Crystal & Space group & Functional & Remark & Result & experiment \\
\hline
MgBeSi$_{2}$P$_{4}$ & I-4 & HSE06 & - & computed direct gap E$_{g}$^dir 1.96 eV & - \\
Ag$_{2}$MgSiSe$_{3}$S & Pc & HSE06 & - & computed direct gap E$_{g}$^dir 2.59 eV; computed band gap with SOC 2.41 eV & - \\
CaZn$_{2}$O$_{3}$ & Imm2 & HSE06 & - & computed direct gap E$_{g}$^dir 3.37 eV & - \\
V$_{4}$SiSe$_{4}$S$_{4}$ & F-43m & HSE06 & - & computed direct gap E$_{g}$^dir 1.48 eV & - \\
KNa3Al4Si4O16 & P63 & HSE06 & - & computed direct gap E$_{g}$^dir 6.58 eV & - \\
Sr$_{2}$ZnMoO$_{6}$ & I4/m & r2SCAN & - & computed direct gap E$_{g}$^dir 2.76 eV & - \\
InGaSeS$_{2}$ & Cmc2$_{1}$ & HSE06+D3 & - & computed direct gap E$_{g}$^dir 2.63 eV; crystal density 4.84 g/cm³; E$_{compound}$ − E$_{competing}$ phases -6 meV per atom & - \\
pseudobrookite-type magnesium dititanate & - & HSE06 & - & computed direct gap E$_{g}$^dir 4.58 eV; crystal density 3.68 g/cm³; E$_{compound}$ − E$_{competing}$ phases -9 meV per atom & band gap 3.4 eV (pseudobrookite), density 3.66 g/cm³ \\
silver diphosphide (AgP$_{2}$) & P2$_{1}$/c & HSE06 & - & computed direct gap E$_{g}$^dir 1.34 eV; crystal density 4.94 g/cm³; E$_{compound}$ − E$_{competing}$ phases 0 meV per atom & density 5.01 g/cm³ \\
(HPOCl3)(AsF6) & Pnma & HSE06 & - & computed direct gap E$_{g}$^dir 6.94 eV & - \\
Ca$_{2}$TiSnSi$_{2}$O$_{10}$ & P-1 & HSE06 & - & computed direct gap E$_{g}$^dir 5.09 eV & - \\
Zn2TeS & I-42d & HSE06 & - & computed direct gap E$_{g}$^dir 2.50 eV & - \\
ordered ZnSe$_{0.8}$S$_{0.2}$ & I-4 & HSE06 & - & computed direct gap E$_{g}$^dir 2.50 eV; computed band gap with SOC 2.37 eV; crystal density 4.99 g/cm³; E$_{compound}$ − E$_{competing}$ phases 5 meV per atom & ZnSe0.8S0.2 (P63mc): band gap 2.84 eV (nanostructure, UV-vis absorption edge) \\
MgHg2Se3 & Imm2 & HSE06 & - & computed direct gap E$_{g}$^dir 0.97 eV; computed band gap with SOC 0.87 eV & - \\
silicon tetrafluoride (SiF$_{4}$) & F-43m & HSE06 & - & computed direct gap E$_{g}$^dir 10.14 eV & - \\
ilmenite-type lithium metaarsenate & R-3 & HSE06 & - & computed direct gap E$_{g}$^dir 6.06 eV & - \\
PtSnS & P2$_{1}$3 & HSE06 & - & computed direct gap E$_{g}$^dir 1.48 eV; crystal density 9.97 g/cm³; E$_{compound}$ − E$_{competing}$ phases -83 meV per atom & PtSnS (orthorhombic): density 10.06 g/cm³ (X-ray density) \\
RbDy$_{2}$Ag$_{3}$Te$_{5}$ & Cmcm & HSE06 & 4f levels left out & computed direct gap E$_{g}$^dir 1.71 eV & - \\
NaV$_{4}$O$_{8}$ & Cm & r²SCAN+U & - & computed direct gap E$_{g}$^dir 0.50 eV & - \\
KCaSiO$_{3}$(OH) & P2$_{1}$ & HSE06 & - & computed direct gap E$_{g}$^dir 6.19 eV & - \\
SrLaMnSbO6 & P21 & HSE06 & - & computed direct gap E$_{g}$^dir 3.04 eV & - \\
C7H4OClF & P21/c & HSE06+D3 & - & computed direct gap E$_{g}$^dir 4.35 eV; crystal density 1.58 g/cm³; E$_{compound}$ − E$_{competing}$ phases 281 meV per atom & - \\
ZrVI6 & P-31m & HSE06 & - & computed direct gap E$_{g}$^dir 2.18 eV; computed band gap with SOC 2.12 eV & - \\
NaScTiO$_{4}$ & Pmc2$_{1}$ & HSE06 & - & computed direct gap E$_{g}$^dir 4.28 eV & - \\
rock-salt CaTe & Fm-3m & HSE06 & - & computed direct gap E$_{g}$^dir 3.54 eV & - \\
K3SbO4 & P2/c & HSE06 & - & computed direct gap E$_{g}$^dir 3.85 eV & - \\
BeB$_{2}$C$_{2}$ & Pmmn & HSE06 & - & computed direct gap E$_{g}$^dir 1.65 eV & - \\
BaIn$_{2}$Sb$_{4}$ & Pnma & HSE06 & - & computed direct gap E$_{g}$^dir 0.65 eV; computed band gap with SOC 0.49 eV & band gap 0.1 eV (approximate) \\
CdCl2 & R-3m & HSE06 & - & computed direct gap E$_{g}$^dir 5.04 eV; computed band gap with SOC 4.83 eV & band gap 6.4 eV (single crystal, near-normal-incidence reflectance) \\
SrSiN$_{2}$ & P2$_{1}$/c & HSE06 & - & computed direct gap E$_{g}$^dir 4.22 eV; computed band gap with SOC 4.08 eV & optical gap 4.2 eV (roughly, at an unstated temperature) \\
ZnZrN2 & R-3m & HSE06 & - & computed direct gap E$_{g}$^dir 3.47 eV & - \\
zircon-type hafnium silicate & - & HSE06 & - & computed direct gap E$_{g}$^dir 7.63 eV & - \\